First-principles data

r²SCAN gives trigonal Ag₃SbO₄ (space group P3̄m1, #164) a theoretical density of 6.65 g/cm^3, an energy above the lowest-energy combination of other phases of 158 meV per atom and a cohesive energy of 3.43 eV atom⁻¹.

r²SCAN+rVV10 gives rhombohedral HgAsP (space group R3m, #160) a theoretical density of 6.85 g/cm^3, an energy above the lowest-energy combination of other phases of 63 meV per atom and a cohesive energy of 2.39 eV atom⁻¹.

GGA-PBEsol predicts that tetragonal Ti-Nb-Co compound Ti₄NbCo₅ (space group P4/mmm, #123) has a theoretical density of 7.48 g/cm^3, an energy above the lowest-energy combination of other phases of 15 meV per atom and a density of states at the Fermi energy of 0.77 per eV per atom.

r²SCAN gives monoclinic AlAgTeSe (space group Cc, #9) a theoretical density of 5.14 g/cm^3, an energy above the lowest-energy combination of other phases of 14 meV per atom and a cohesive energy of 3.39 eV atom⁻¹.

r²SCAN+rVV10 predicts that monoclinic BaBiF₅ (barium bismuth fluoride) (space group P2₁/c, #14) has a theoretical density of 6.58 g/cm^3, an energy above the lowest-energy combination of other phases of 29 meV per atom and a cohesive energy of 4.67 eV atom⁻¹.

r²SCAN gives hexagonal Y-Fe-Al compound YFe₂Al (space group P6₃/mmc, #194) a theoretical density of 5.71 g/cm^3, an energy above the lowest-energy combination of other phases of 50 meV per atom, a cohesive energy of 4.45 eV atom⁻¹ and a density of states at the Fermi energy of 0.74 per eV per atom.

r²SCAN+U+rVV10 gives monoclinic MnVOF₅·4H₂O (space group P2₁, #4) a theoretical density of 2.64 g/cm^3 and an energy above the lowest-energy combination of other phases of 7 meV per atom.

r²SCAN+U+rVV10 gives Cu5O2(PO4)2 (space group P-1) a theoretical density of 4.89 g/cm^3 and an energy above the lowest-energy combination of other phases of 13 meV per atom.

r²SCAN predicts that tetragonal V-Cr compound V₃Cr₂ (space group I4/mmm, #139) has a theoretical density of 6.75 g/cm^3, an energy above the lowest-energy combination of other phases of 19 meV per atom, a cohesive energy of 4.18 eV atom⁻¹ and a density of states at the Fermi energy of 0.96 per eV per atom.

r²SCAN+rVV10 predicts that Ba3SnN (space group P63/mmc) has a theoretical density of 5.37 g/cm^3, an energy above the lowest-energy combination of other phases of 13 meV per atom, a cohesive energy of 3.77 eV atom⁻¹ and a density of states at the Fermi energy of 0.65 per eV per atom.

r²SCAN predicts that MnFe5 (space group Amm2) has a theoretical density of 7.34 g/cm^3, an energy above the lowest-energy combination of other phases of 150 meV per atom, a cohesive energy of 4.28 eV atom⁻¹ and a density of states at the Fermi energy of 0.71 per eV per atom.

r²SCAN predicts that Mg2Si2AsP3 (space group C2) has a theoretical density of 2.64 g/cm^3, an energy above the lowest-energy combination of other phases of 3 meV per atom and a cohesive energy of 3.72 eV atom⁻¹.

r²SCAN predicts that orthorhombic ZnIn₂O₄ (zinc indium oxide) (space group Imma, #74) has a theoretical density of 6.74 g/cm^3 and a cohesive energy of 4.24 eV atom⁻¹.

r²SCAN gives arsenopyrite FeAsS a theoretical density of 6.34 g/cm^3, an energy above the lowest-energy combination of other phases of 5 meV per atom and a cohesive energy of 3.86 eV atom⁻¹. Experiment gives FeAsS (P21/c) a density of 6.09 g/cm³ (arsenopyrite type, 298 K, X-ray density).

r²SCAN+rVV10 predicts that BaO (space group P63/mmc) has a theoretical density of 5.19 g/cm^3, an energy above the lowest-energy combination of other phases of 69 meV per atom and a cohesive energy of 5.30 eV atom⁻¹. When BaO (Fm-3m) is measured, the cohesive energy is 5.04 eV per atom (with the zero-point motion left in, extrapolated to 0 K, from enthalpies of formation and atomisation). When BaO (halite, Fm-3m) is measured, the density is 6.09 g/cm³ (calculated from molar volume).

r²SCAN gives hexagonal V₅Si₃N (space group P6₃/mcm, #193) a theoretical density of 5.52 g/cm^3, an energy above the lowest-energy combination of other phases of 33 meV per atom, a cohesive energy of 5.46 eV atom⁻¹ and a density of states at the Fermi energy of 0.65 per eV per atom.

r²SCAN predicts that orthorhombic TaNiP (tantalum nickel phosphide) (space group Pnma, #62) has a theoretical density of 11.76 g/cm^3, an energy above the lowest-energy combination of other phases of 0 meV per atom, a cohesive energy of 6.14 eV atom⁻¹ and a density of states at the Fermi energy of 0.13 per eV per atom.

r²SCAN+rVV10 predicts that monoclinic NaTcO₄ (sodium technetium oxide) (space group P2₁/c, #14) has a theoretical density of 3.47 g/cm^3, an energy above the lowest-energy combination of other phases of 16 meV per atom and a cohesive energy of 4.98 eV atom⁻¹.

r²SCAN predicts that Li3OBr (space group P63/mmc) has a theoretical density of 2.46 g/cm^3, an energy above the lowest-energy combination of other phases of 135 meV per atom and a cohesive energy of 3.53 eV atom⁻¹.

r²SCAN predicts that monoclinic Y₂CaSe₂S₂ (space group P2/m, #10) has a theoretical density of 3.85 g/cm^3, an energy above the lowest-energy combination of other phases of 29 meV per atom and a cohesive energy of 5.35 eV atom⁻¹.

r²SCAN+rVV10 gives monoclinic Cd₂Mg₂TeSe₃ (space group C2, #5) a theoretical density of 4.61 g/cm^3, an energy above the lowest-energy combination of other phases of 47 meV per atom and a cohesive energy of 3.10 eV atom⁻¹.

r²SCAN predicts that tetragonal Fe-Au compound Fe₃Au (space group P4/mmm, #123) has a theoretical density of 11.25 g/cm^3, an energy above the lowest-energy combination of other phases of 71 meV per atom, a cohesive energy of 4.28 eV atom⁻¹ and a density of states at the Fermi energy of 0.70 per eV per atom.

rev-vdW-DF2 gives tetragonal Ta₂Te (tantalum telluride) (space group P4/nmm, #129) a theoretical density of 12.57 g/cm^3, an energy above the lowest-energy combination of other phases of -7 meV per atom and a density of states at the Fermi energy of 0.81 per eV per atom.

r²SCAN+U predicts that triclinic CuMn₂P₃O₁₂ (space group P1̄, #2) has a theoretical density of 3.66 g/cm^3 and an energy above the lowest-energy combination of other phases of 50 meV per atom.

r²SCAN predicts that monoclinic NiCrTiS₄ (nickel chromium titanium sulfide) (space group Cm, #8) has a theoretical density of 4.18 g/cm^3, an energy above the lowest-energy combination of other phases of 29 meV per atom, a cohesive energy of 4.61 eV atom⁻¹ and a density of states at the Fermi energy of 0.16 per eV per atom.

r²SCAN+U predicts that wolframite-type MoNiO₄ has a theoretical density of 5.69 g/cm^3 and an energy above the lowest-energy combination of other phases of -65 meV per atom.

r²SCAN gives monoclinic NaYBeF₆ (sodium yttrium beryllium fluoride) (space group P2₁/m, #11) a theoretical density of 3.53 g/cm^3, an energy above the lowest-energy combination of other phases of 34 meV per atom and a cohesive energy of 5.40 eV atom⁻¹.

r²SCAN predicts that A15 Nb₃Ge has a theoretical density of 8.56 g/cm^3, an energy above the lowest-energy combination of other phases of 50 meV per atom, a cohesive energy of 6.13 eV atom⁻¹ and a density of states at the Fermi energy of 1.34 per eV per atom. In the lab, Nb3Ge (Pm-3n) shows a density of 8.47 g/cm³ (β-W type, X-ray density).

r²SCAN+D4 gives hexagonal Ge2Sb2Te5 (space group P-3m1) a theoretical density of 6.17 g/cm^3, an energy above the lowest-energy combination of other phases of 30 meV per atom and a density of states at the Fermi energy of 0.05 per eV per atom. Experimentally, it has a density of 6.35 g/cm³ (trigonal, single crystal, X-ray density).

r²SCAN gives Li4ZnN2 (space group Immm) a theoretical density of 2.21 g/cm^3, an energy above the lowest-energy combination of other phases of 43 meV per atom and a cohesive energy of 2.92 eV atom⁻¹.

r²SCAN predicts that orthorhombic LuTi₂N (lutetium titanium nitride) (space group Cmmm, #65) has a theoretical density of 7.40 g/cm^3, an energy above the lowest-energy combination of other phases of 132 meV per atom, a cohesive energy of 5.58 eV atom⁻¹ and a density of states at the Fermi energy of 0.86 per eV per atom.

r²SCAN+U predicts that triclinic Fe₇Ti₅O₁₈ (iron titanium oxide) (space group P1, #1) has a theoretical density of 4.83 g/cm^3 and an energy above the lowest-energy combination of other phases of 11 meV per atom.